compound, symmetry, case, theory, volume [Å³/atom], observed
nitratine (NaNO3), R-3c, -, MACE-MPA-0 (machine-learned potential), 13.3, "volume = 12.48 Å³/atom (293 K, diffraction)"
cubic K2SnCl6, Fm-3m, +1.5% biaxial strain in the (001) plane, DFT (PBE), 30.2, unstrained K2SnCl6 (Fm-3m): volume = 27.64 Å³/atom (diffraction)
As3 In4 N1, "Pmm2, orthorhombic", -, CHGNet 0.3.0 (machine-learned potential), 25.5, -
As1 B1 Ga1 Sb1, "P3m1, trigonal", -, DFT (PBEsol), 19.9, -
Be2 Ge1 Li1 Si1, "P4/nmm, tetragonal", -, PET-OMAD-S (machine-learned potential), 13.9, -
Al1 Ga2 In1 O6, "R3, rhombohedral", -, DFT (PBEsol), 10.1, -
ZrS, P4/nmm, -, DFT (PBE), 18.0, volume = 19.88 Å³/atom (diffraction)
anti-Ruddlesden-Popper Ca4Sb2O, I4/mmm, -3% biaxial strain in the (001) plane, PBE+D4, 24.4, unstrained Ca4Sb2O (I4/mmm): volume = 25.53 Å³/atom (diffraction)